Simulation summary

We ran DFT-LDA on hexagonal BBaCaFO3 (P-6, hexagonal) and found that its elastic tensor component C33 is 217.6 GPa, its elastic tensor component C44 is 28.29 GPa, its ν (Hill average) is 0.329, its polycrystalline longitudinal sound velocity is 5.705 km/s, its aggregate shear-wave velocity VS is 2.879 km/s and its θD^el is 398.9 K.
When cubic ordered Rb0.5K0.5Br (Fm-3m, cubic) (lattice parameters set to RbKCl2 values) is calculated with revPBE0, the theoretical band gap is 6.34 eV.
We ran BLYP+U on hexagonal Cl3Pu (P63/m, hexagonal) (+1.5% biaxial strain parallel to (0001)) (remark: doubtful) and found that its DOS within ~0.2 eV of EF is 1.133 states/eV per atom and its spin polarisation near the Fermi level is 100 %.
We ran PET-OMat-S (machine-learned potential) on tetragonal MgRh3Ti2 (P4/mmm, tetragonal) and found that its cell volume per atom is 15.1 A^3/atom.
We ran B1WC on tetragonal Bi2O2Se (I4/mmm, tetragonal) (+1.5% biaxial strain parallel to (110)) and found that its cell volume per atom is 18.4 A^3/atom. As measured, unstrained Bi2O2Se (I4/mmm) has a volume of 18.49 Å³/atom (diffraction).
We ran DFT (PBEsol) on monoclinic ordered Ge0.25Si0.75 (P2/m, monoclinic) and found that its cell volume per atom is 20.6 A^3/atom.
When Ag3TaSe4 (P-43m) is calculated with PET-MAD-S 1.6+D3(BJ) (machine-learned potential), the polycrystalline longitudinal sound velocity is 2.406 km/s, the aggregate shear-wave velocity VS is 1.251 km/s and the θD^el is 135.2 K.
We ran vdW-DF3-opt1 on orthorhombic Ag2MoTa4W (Amm2, orthorhombic) and found that its DOS within ~0.2 eV of EF is 0.778 states/eV per atom.
When Cs2Sn2Te5S (P1) is calculated with DFT (PBEsol), the mean nearest-neighbour (NN) separation for tellurium is 2.731 Å.
We ran r2SCAN meta-GGA on orthorhombic HgMg2Te4Zn (Pmm2, orthorhombic) and found that its one-third of the trace of the high-frequency dielectric tensor is 7.057 and its static refractive index n(0) averaged over directions is 2.656.
We ran HSE06 hybrid DFT on trigonal CaGe2In2 (P-3m1, trigonal) and found that its theoretical band gap is 0.00 eV.
When monoclinic CuTa2 (P21/m, monoclinic) is calculated with MACE-MPA-0 (machine-learned potential) (remark: without LO-TO splitting), the highest optical phonon frequency at Γ is 187 cm^-1.